Calculated properties

formula, symmetry, case, functional, remark, result, experimental value
orthorhombic MoO₄Pt, "Pnc2, #30", -, r2SCAN meta-GGA, doubtful, energy relative to the P2/c ordering 26.58 meV per atom, -
orthorhombic ordered ZnS₀.₂₅Se₀.₇₅, "Pmn2₁, #31", -, r2SCAN meta-GGA, -, density ρ 5.027 g/cm³; average nearest-neighbor distance 2.381 angstrom; a 7.898 angstrom; b 6.843 angstrom; lattice parameter c 6.485 angstrom; Zn-site bond length averaged over the 4 nearest neighbours 2.424 angstrom, -
Mn6ZnGeN2, P4/mmm, -, GGA-PBEsol, -, cell volume per atom 10.3 Å3/atom, -
tetragonal AgPS₂, "P4mm, #99", -, r2SCAN meta-GGA, without LO-TO splitting, maximum zone-center phonon frequency (no LO-TO splitting) 515 1/cm, -
Pb2ZnTe3, Immm, -, AM05, doubtful: it includes the strain energy of another functional's geometry, heat of formation -0.25 eV atom⁻¹, -
trigonal AgAuPdSn₂, "P3m1, #156", -, OFR2, -, D(E) averaged from about 0.2 eV below to about 0.2 eV above EF 0.316 states/eV per atom, -
TaN, P-62m, -, MS2, "doubtful: the average over energy may be far from the value at the Fermi level itself, and can even change the other way", D(E) averaged from about 0.2 eV below to about 0.2 eV above EF 0.093 states/eV per atom, -
cubic Li₃N (trilithium nitride), "Pm3̄m, #221", -, WC, -, cell volume per atom 15.0 Å3/atom, Li3N (P6/mmm): volume 11.36 Å³/atom (diffraction)
trigonal HgTe₆Zn₅, "P3m1, #156", -, SevenNet-l3i5 (machine-learned potential), -, bulk modulus 42 GPa, -
Ag2HgGeSSe3, Cm, -, r2SCAN meta-GGA, doubtful: the gap is so narrow that the bands may be inverted, conduction-band effective mass 0.06 mₑ, -
orthorhombic GeHf₂O₈Zr, "Cmmm, #65", -, DD-RSH-CAM, -, theoretical min. direct gap 5.286 eV, -
KLaSn2O6, I-42m, -, optB88-vdW, doubtful, harmonic mean of the directional hole effective masses 1.420 mₑ, -
orthorhombic Mg₃S₂Se, "Imm2, #44", -, GGA-PBEsol, -, energy relative to the Cc ordering 0.238 meV per atom, -
MgGeZnSe3, P3m1, at 1 GPa, SCAN+rVV10, -, cell volume per atom 20.1 Å3/atom, -
rhombohedral Mg₂NSc, "R3̄m, #166", -, r2SCAN meta-GGA, -, bulk modulus 63 GPa, -
orthorhombic CuNiPd₄Sn₂, "Pmmm, #47", -, HSE06 hybrid DFT, -, "D(E) averaged from about 0.2 eV below to about 0.2 eV above EF 0.299 states/eV per atom; GH 53.23 GPa; isotropic Young's modulus in the Voigt–Reuss–Hill (VRH) scheme 143.3 GPa; Poisson's ratio (Voigt–Reuss–Hill average) 0.346; speed of sound (longitudinal, polycrystalline) 4.580 km/s; transverse acoustic velocity vT in polycrystalline form 2.223 km/s", -
tetragonal Mn₃Pt, "P4̄m2, #115", "+4.5% biaxial strain in the (100) plane, other dimensions held", PBEsol+DMFT, -, largest screened d-shell local moment in the paramagnetic phase 3.506 μB; largest instantaneous d-electron local moment 3.679 μB, -
orthorhombic O₅TaV, "Pmc2₁, #26", "+4.5% biaxial strain in the (001) plane, other dimensions held", GGA-PBEsol, -, strain energy per atom 16.55 meV per atom; mean in-plane stress σ∥ (positive = tensile) 4.651 GPa, -
Cd2SSe, P3m1, -, Stillinger-Weber (force field), -, cell volume per atom 26.2 Å3/atom, -
orthorhombic Ga₂O₃ (gallium sesquioxide), "Pnma, #62", on the lattice of Sc2O3, HSE06 hybrid DFT, -, theoretical min. direct gap 2.699 eV, "unstrained Ga2O3 (β, C2/m): smallest direct gap 4.9 eV (ARPES)"
cubic AtBa₂NaO₆, "Fm3̄m, #225", -, HSE06 hybrid DFT, -, theoretical band gap 2.89 eV, -
tetragonal ordered Zr₀.₅Ti₀.₅S₂, "I4̄, #82", -, GGA-PBEsol, -, conduction-band effective mass 1.11 mₑ, -
rhombohedral As₆Ga₄In₃Sb, "R3m, #160", -2% biaxial strain in the (0001) plane, r2SCAN meta-GGA, -, cell volume per atom 25.3 Å3/atom, -
rhombohedral ordered Cs₀.₅Na₀.₅O₄Br₀.₅Cl₀.₅, "R3m, #160", -, GW (G0W0 from PBEsol), -, theoretical band gap 7.51 eV, -
α-diiron trioxide, -, -, WC, -, D(E) averaged from about 0.2 eV below to about 0.2 eV above EF 1.262 states/eV per atom; spin polarization around the Fermi energy -20.42 %; highest spin moment of any atom 3.168 μB, "ordered moment 5 μB (α, corundum, for Fe, approximate, neutron diffraction)"
trigonal HfS₆Se₂Sn₃, "P3m1, #156", +1.5% biaxial strain in the (10-10) plane, r²SCAN+D3(BJ), -, cell volume per atom 24.3 Å3/atom, -
hexagonal Bi₂ZnZr₆, "P6̄2m, #189", -, PET-MAD-S 1.6 (machine-learned potential), -, bulk modulus 99 GPa, -
trigonal B₂CaF₈, "P3̄m1, #164", "+1.6% biaxial strain in the (0001) plane, other dimensions held", rev-vdW-DF2, -, conduction-band effective mass 0.84 mₑ, -
monoclinic ordered Sc₃Sn₀.₅Ge₀.₅S₂, "C2/m, #12", +1% uniaxial strain along [010], GGA-PBEsol, -, "D(E) averaged from about 0.4 eV below to about 0.4 eV above EF 0.563 states/eV per atom; strain energy per atom 0.287 meV per atom; σ (uniaxial, tension positive) 0.686 GPa", -
elpasolite Cs₂F₆GaK, -, +2% uniaxial strain along [001], HSE06 hybrid DFT, -, density ρ 4.311 g/cm³; average nearest-neighbor distance 2.244 angstrom; minimum first-shell coordination distance d_min of Ga 1.913 angstrom; longest Ga–neighbour distance in the first coordination sphere 1.928 angstrom; average lateral strain -0.469 %, -
SC16 gallium monoarsenide, -, "+2.4% biaxial strain in the (001) plane, other dimensions held", GGA-PBEsol, -, strain energy per atom 11.31 meV per atom; mean in-plane stress σ∥ (positive = tensile) 3.456 GPa, -
orthorhombic C₃Ca₂, "Pnnm, #58", -, MACE-MPA-0 (machine-learned potential), without LO-TO splitting, maximum zone-center phonon frequency (no LO-TO splitting) 1527 1/cm, -